orthorhombic PtPdAgGa [No. 35] | DFT (PBEsol) | volume: 15.0 Å³/atom
monoclinic TaNbMo₂ [No. 12] | SevenNet-0 (machine-learned potential) | lowest optical phonon at the zone centre (negative if imaginary): 71.96 cm⁻¹
orthorhombic VMoN [No. 74] | PBEsol+DMFT | largest lasting moment of a d shell in the paramagnet: 0.212 μB | largest instantaneous moment of a d shell: 1.798 μB | mass enhancement of the quasiparticles: 1.262
monoclinic Ta₆C₅ [No. 12] | DFT-LDA | density of states within about 0.4 eV of the Fermi level: 0.324 states/eV per atom
rhombohedral TiFeO₃ [No. 161] | rVV10 | largest spin moment on one atom: 3.251 μB [experiment: TiFeO3 (ilmenite, R-3): ordered moment 4 μB (for Fe)]
Ti2AlRh [P4/mmm] | hybrid DFT (HSE06) | elastic constant C44: 79.17 GPa
trigonal Al₂BPAs₂ [No. 156], at 3 GPa | DFT (PBEsol) (remark: without LO-TO splitting) | highest zone-center phonon: 658 cm-1
rhombohedral CdPtF₆ [No. 148] | SevenNet-l3i5 (machine-learned potential) | volume: 15.0 Å³/atom [experiment: volume 13.82 Å³/atom (diffraction)]
rhombohedral WRu [No. 146], on the lattice of WMo | DFT (r2SCAN) | mean distance to the nearest neighbour: 2.558 Å | mean distance from the Ru site to its first shell of neighbours: 2.901 Å
orthorhombic Y₂PtAg [No. 38] | SOGGA | formation energy: -0.73 eV/atom
tetragonal Mg₂Zn₂SeTe₃ [No. 115], +1.5% shear strain between [100] and [001] | hybrid DFT (HSE06) | calculated smallest direct gap: 2.508 eV | energy relative to the unstrained cell: 0.462 meV/atom | shear stress: 0.334 GPa
monoclinic Bi₂Te₂Se [No. 11] | DFT (PBEsol) | volume: 32.2 Å³/atom
rhombohedral SrTiBr₆ [No. 166] | hybrid DFT (HSE06) | calculated smallest direct gap: 2.758 eV
monoclinic La₂Ti₂O₇ [No. 12] | M06-SX | volume: 16.4 Å³/atom [experiment: La2Ti2O7 (P21): volume 12.65 Å³/atom (diffraction)]
ZrTaAlC [P63mc] | DFT-LDA | volume: 15.2 Å³/atom
trigonal CaH₂S₂ [No. 164] | r2SCAN+D3(BJ) | volume: 18.9 Å³/atom
rhombohedral NaLi₂MoF₆ [No. 148] | DFT (PBEsol) | magnetic moment: 0.30 μB/atom
MgSnF6 [Fm-3m] | hybrid DFT (HSE06) | density: 3.466 g/cm³ | mean distance to the nearest neighbour: 1.969 Å | lattice constant a: 7.897 Å | mean distance from the Sn site to its 6 nearest neighbours: 1.967 Å
orthorhombic Ag₂PbS₃ [No. 36], on the lattice of Ag2GeS3 | DFT (PBEsol) | density of states within about 0.4 eV of the Fermi level: 0.620 states/eV per atom
TaNi4 [I4/m] | EAM (force field) | volume: 11.7 Å³/atom
rhombohedral Ba₂AuN [No. 166] | hybrid DFT (HSE06) (remark: doubtful: two programs disagree under PBEsol) | density: 7.062 g/cm³
rhombohedral Mg₇S₂Se₃Te₂ [No. 160] | DD-r2SCANH | calculated smallest direct gap: 2.974 eV
trigonal Al₄AsP₃ [No. 156] | PET-OMat-S (machine-learned potential) | lowest optical phonon at the zone centre (negative if imaginary): 68.33 cm⁻¹ | mean lattice thermal conductivity at 300 K: 44.00 W/(m K) | lattice thermal conductivity across the c axis at 300 K: 52.53 W/(m K) | lattice thermal conductivity along the c axis at 300 K: 26.93 W/(m K) | mean lattice thermal conductivity at 300 K with a single isotope of each element: 44.00 W/(m K)
AlVO4 [F-43m], +2% biaxial strain in the (001) plane | DFT-LDA | volume: 20.8 Å³/atom